hexagonal Al3PAs2 [No. 186] by HSE06 hybrid DFT -> calculated widest gap in the density of states around E_F 2.368 eV, calculated energy separation between the highest filled and lowest empty states 2.368 eV
SrSc2O4 [Fd-3m], Hg substituting for Sc, 1 in 8 by r2SCAN+rVV10 -> calculated widest gap in the density of states around E_F 2.154 eV, calculated energy separation between the highest filled and lowest empty states 0.244 eV
triclinic HgCu2Br3I [No. 1], point defect Se_I, 1/5 substitution by DD-RSH-CAM (remark: doubtful) -> calculated widest gap in the density of states around E_F 2.292 eV, calculated energy separation between the highest filled and lowest empty states 2.292 eV
trigonal CrRbSe2 [No. 164], point defect Cl_Se, 1/18 substitution by DFT (PBEsol) -> calculated widest gap in the density of states around E_F 0.576 eV, calculated energy separation between the highest filled and lowest empty states 0.122 eV
PbTiO3 [P21/m], neutral O vacancy (2-fold site), 30-atom cell by HSE06 hybrid DFT -> calculated widest gap in the density of states around E_F 1.983 eV, calculated energy separation between the highest filled and lowest empty states 1.952 eV
hexagonal ZnKP [No. 194] by RS-DDH -> calculated widest gap in the density of states around E_F 1.790 eV, calculated energy separation between the highest filled and lowest empty states 1.790 eV
BeHg2Te3 [Cm], Bi substituting for Hg, 1 in 12 by rVV10 -> calculated widest gap in the density of states around E_F 0.378 eV, calculated energy separation between the highest filled and lowest empty states 0.000 eV
orthorhombic AlLa3O6 [No. 36], point defect H_O (site 3 of 4), 1/24 substitution by r2SCAN meta-GGA -> calculated widest gap in the density of states around E_F 3.774 eV, calculated energy separation between the highest filled and lowest empty states 0.665 eV
alpha-AlAgO2, point defect Nb_Al, 1/13 substitution by HSE06 hybrid DFT -> calculated widest gap in the density of states around E_F 2.108 eV, calculated energy separation between the highest filled and lowest empty states 0.169 eV [observed: undoped AlAgO2 (3-layer polytype, R-3m): band gap 3.2 eV (powder, diffuse reflectance)]
BaHOCl [Pnma], neutral O vacancy, 32-atom cell by AM05 -> calculated widest gap in the density of states around E_F 4.342 eV, calculated energy separation between the highest filled and lowest empty states 4.342 eV
trigonal InBaLiCl6 [No. 149], point defect Se_Cl, 16.7% Se-doped by PBEsol+SOC (remark: doubtful) -> calculated widest gap in the density of states around E_F 1.377 eV
monoclinic Ca2GeS4 [No. 4], point defect As_S (site 3 of 4), 1/16 substitution by r2SCAN meta-GGA (remark: doubtful) -> calculated widest gap in the density of states around E_F 1.108 eV